{"compound": "NbTi3C4", "space_group": "#166", "system": "-1% (0001) biaxial strain", "method": "GFN1-xTB (tight binding)", "strain-induced change in total energy [meV/atom]": 2.685, "avg. in-plane stress (+ = tension) [GPa]": -4.961}
{"compound": "rutile vanadium dioxide", "measured": "density 4.65 g/cm³ (tetragonal, theoretical density), a = 4.54 Å (rutile, X-ray diffraction)", "method": "r2SCAN", "volumetric mass density [g cm⁻³]": 4.702, "mean nearest-neighbour distance [Å]": 1.913, "a [Å]": 4.545, "c lattice constant [Å]": 2.836, "average distance from the V site to its 6 nearest neighbors [Å]": 1.919}
{"compound": "InS (indium monosulfide)", "space_group": "#160", "system": "with the lattice vectors of InSe", "measured": "unstrained InS (orthorhombic, Pnnm): smallest direct gap 2.58 eV (single crystal, 10 K, optical absorption)", "method": "PBEsol+D3", "calculated minimum direct band gap [eV]": 0.275}
{"compound": "TiTa", "space_group": "#65", "system": "with the lattice vectors of HfTa", "method": "LDA", "average DOS within approximately ±0.2 eV of the Fermi level [states/eV per atom]": 1.989, "mean carrier speed at the Fermi energy [10⁵ m/s]": 3.233}
{"compound": "CdHgZn2Te4", "space_group": "#82", "system": "ε_[110] = +0.75%, uniaxial", "method": "HSE06@PBE", "calculated energy gap [eV]": 1.31}
{"compound": "WSeTe", "space_group": "P-6m2", "system": "+1% biaxial strain in the (0001) plane", "method": "PBE+D3(BJ)", "εzz (z normal to the (0001) plane) [%]": -0.404}
{"compound": "CdZnCl4", "system": "sheet, +1.2% biaxial strain in its plane", "method": "LDA", "electron affinity [eV]": 4.02}
{"compound": "GeSiS2Se2", "space_group": "#5", "system": "ε_[001] = -0.5%, uniaxial", "method": "PBEsol", "remark": "doubtful", "harmonic mean of the directional hole effective masses [m₀]": 1.057}
{"compound": "Cs2SrZnBr6", "space_group": "#87", "method": "PET-OMat-S+D3(BJ) (machine-learned potential)", "average volume per atom [A^3/atom]": 34.9}
{"compound": "ZnO (zinc oxide)", "space_group": "#136", "measured": "ZnO (P63mc): volume 11.90 Å³/atom (293 K, diffraction)", "method": "r2SCAN+rVV10", "average volume per atom [A^3/atom]": 12.3}
{"compound": "Zr3GeO8", "space_group": "P-43m", "method": "MACE-MPA-0 (machine-learned potential)", "Hill-averaged shear modulus GH [GPa]": 81.63, "Hill-averaged Young's modulus [GPa]": 219.0, "ν_VRH": 0.341, "longitudinal acoustic velocity (polycrystalline average) [km/s]": 7.620, "vt (polycrystal) [km/s]": 3.739, "elastic-constant Debye temperature TD [K]": 558.1}
{"compound": "HfSSe", "space_group": "#156", "method": "GW (G₀W₀@PBE)", "calculated minimum direct band gap [eV]": 2.566}